First-principles data

Q: What does DFT (r2SCAN) give for Sr3In (space group Fm-3m)?
A: The atomic volume is 40.0 A^3/atom.

Task: estimate the DFT (r2SCAN) result for CdSrB₂O₅ (space group No. 15).
Answer: atomic volume 11.9 A^3/atom
In experiments on CdSrB2O5 (C2/c), the volume is 11.88 Å³/atom (296 K, diffraction).